Calculated properties

hexagonal BaPdO₃ (space group P6₃mc) by HSE => theoretical least direct gap 3.54 eV, theoretical band gap with spin-orbit coupling 3.31 eV
ScInW2O8 (space group P-3m1) by HSE => theoretical least direct gap 4.44 eV, theoretical band gap with spin-orbit coupling 4.27 eV
orthorhombic Mg₂PSe (space group Cmmm) by HSE => theoretical least direct gap 1.96 eV, theoretical band gap with spin-orbit coupling 1.93 eV
tetragonal Ba₁₁P₁₀ (space group I4/mmm) by HSE => theoretical least direct gap 0.07 eV, theoretical band gap with spin-orbit coupling 0.00 eV
Mg2VWO6 (space group P1) by HSE => theoretical least direct gap 1.27 eV
orthorhombic GaGeAt (space group Cmcm) by r2SCAN+rVV10 => theoretical least direct gap 0.05 eV, theoretical band gap with spin-orbit coupling 0.07 eV, theoretical least direct gap with spin-orbit coupling 0.09 eV
Na4PbGe2S6 (space group C2) by r²SCAN => theoretical least direct gap 2.36 eV, theoretical band gap with spin-orbit coupling 2.08 eV; vs lab value: Na4PbGe2S6 (monoclinic): band gap = 2.43 eV
BaAu2Se2 (space group I41/amd) by HSE => theoretical least direct gap 2.23 eV, theoretical band gap with spin-orbit coupling 2.14 eV, theoretical least direct gap with spin-orbit coupling 2.15 eV
tetragonal LiCuGa₂Se₄ (space group I4̄2m) by HSE => theoretical least direct gap 1.59 eV, theoretical band gap with spin-orbit coupling 1.53 eV
ZrTiIr2Bi2 (space group Pm) by HSE => theoretical least direct gap 1.10 eV, theoretical band gap with spin-orbit coupling 1.01 eV, theoretical least direct gap with spin-orbit coupling 1.01 eV
AgReF6 (space group R-3) by HSE => theoretical least direct gap 1.78 eV
tetragonal Cd₃SiO₅ (space group P4/nmm) by HSE => theoretical least direct gap 2.52 eV, theoretical band gap with spin-orbit coupling 2.51 eV
Na4Au2BiP (space group Amm2) by HSE => theoretical least direct gap 0.73 eV, theoretical band gap with spin-orbit coupling 0.48 eV, theoretical least direct gap with spin-orbit coupling 0.48 eV
monoclinic Sr₇NbSi₂N₉ (space group P2₁/m) by HSE => theoretical least direct gap 2.70 eV, theoretical band gap with spin-orbit coupling 2.70 eV
hexagonal SrGdSi₄N₇ (space group P6₃mc) by HSE => theoretical least direct gap 4.17 eV
rhombohedral NaScIn₂F₆ (space group R3m) by HSE => theoretical least direct gap 4.11 eV, theoretical band gap with spin-orbit coupling 4.10 eV
orthorhombic BaAgCmTe₃ (space group Cmcm) by HSE => theoretical least direct gap 1.70 eV, theoretical band gap with spin-orbit coupling 1.16 eV
monoclinic Sr₂GeSe₂S₂ (space group P2₁/m) by HSE => theoretical least direct gap 2.63 eV, theoretical band gap with spin-orbit coupling 2.56 eV
monoclinic FrNbOBr₄ (space group C2) by HSE => theoretical least direct gap 2.82 eV, theoretical band gap with spin-orbit coupling 2.62 eV, theoretical least direct gap with spin-orbit coupling 2.66 eV
monoclinic Ni₃VO₄(AsO₄) (space group C2/m) by HSE => theoretical least direct gap 3.98 eV
monoclinic Na₂Er₂HfS₆ (space group C2/m) by r²SCAN (remark: 4f levels left out) => theoretical least direct gap 2.71 eV, theoretical band gap with spin-orbit coupling 2.29 eV, theoretical least direct gap with spin-orbit coupling 2.69 eV
ferroelectric KH₂PO₄ by HSE => theoretical least direct gap 7.42 eV, theoretical band gap with spin-orbit coupling 7.42 eV; vs lab value: KH2PO4 (I-42d): band gap = 7.0 eV (298 K); KH2PO4 (tetragonal paraelectric, I-42d): band gap = 7.6 eV
monoclinic Tb₅O₄(SeO₃)₂Cl₃ (space group C2/m) by HSE (remark: 4f levels left out) => theoretical least direct gap 5.56 eV
BaCaCr2O8 (space group P-3m1) by r²SCAN => theoretical least direct gap 3.05 eV